crystal	symmetry	theory	volume [Å³ per atom]	lab value
rock-salt YSe	Fm-3m	r2SCAN	23.9	volume = 23.19 Å³/atom (diffraction)
ReAl12	Im-3, #204	r2SCAN	16.1	-